{"formula": "As2S3", "sg": "Cm", "expt.": "As2S3 (orpiment, P21/c): density = 3.5 g/cm³ (specific gravity of mineral)", "xc": "vdW-DF-cx", "density [g cm⁻³]": 3.64, "formation energy with respect to competing phases [meV per atom]": 35}
{"formula": "Li3PO4", "sg": "I-42m", "expt.": "Li3PO4 (Pnma): volume = 9.93 Å³/atom (diffraction)", "xc": "r2SCAN meta-GGA", "volume per atom [A^3/atom]": 9.6}
{"formula": "Tl3PaTe4", "sg": "I-43m", "xc": "r2SCAN+rVV10", "magnetic moment [μB/atom]": 0.00}
{"formula": "Mg2RhB2", "sg": "Cmmm", "xc": "r2SCAN meta-GGA", "computed band gap [eV]": 0.00}
{"formula": "Ca5MgPb3", "sg": "P6_3/mcm", "xc": "r2SCAN meta-GGA", "volume per atom [A^3/atom]": 29.8}
{"formula": "ZrTeI2", "sg": "C2/m", "xc": "HSE06 hybrid DFT", "ΔEf [eV atom⁻¹]": -1.06}
{"formula": "HgMnO3", "sg": "R-3c", "xc": "r2SCAN+U", "volume per atom [A^3/atom]": 10.7}
{"formula": "Mn3Ir4", "sg": "Immm", "xc": "r2SCAN meta-GGA", "ΔEf [eV atom⁻¹]": -0.37}
{"formula": "RbSb", "sg": "P3_121", "expt.": "RbSb (P212121): formation enthalpy = -100 kJ/mol, or -0.5182 eV/atom (298.15 K, National Bureau of Standards selected value)", "xc": "r2SCAN+rVV10", "ΔEf [eV atom⁻¹]": -0.50}
{"formula": "FeF2", "sg": "Fm-3m", "expt.": "FeF2 (P42/mnm): cohesive energy = 4.29 eV per atom (heats of formation); FeF2 (rutile, P42/mnm): density = 4.28 g/cm³", "xc": "GGA-PBE", "density [g cm⁻³]": 4.65, "formation energy with respect to competing phases [meV per atom]": 172, "cohesive energy Ec [eV atom⁻¹]": 4.20}
{"formula": "CaB2O4", "sg": "C2/c", "expt.": "CaB2O4 (calciborite, Pccn): density = 2.878 g/cm³", "xc": "GGA-PBE", "density [g cm⁻³]": 2.61, "formation energy with respect to competing phases [meV per atom]": 17, "cohesive energy Ec [eV atom⁻¹]": 6.55}
{"formula": "KMo2N2F5", "sg": "I4/mmm", "xc": "constrained RPA (on PBEsol's bands without spin)", "on-site Coulomb repulsion U in the frontier d bands from constrained RPA [eV]": 4.5, "correlation strength U/W of the frontier d bands from constrained RPA": 2.79, "energy cost of moving an electron between two ions divided by the hopping broadening of its orbitals": 2.96}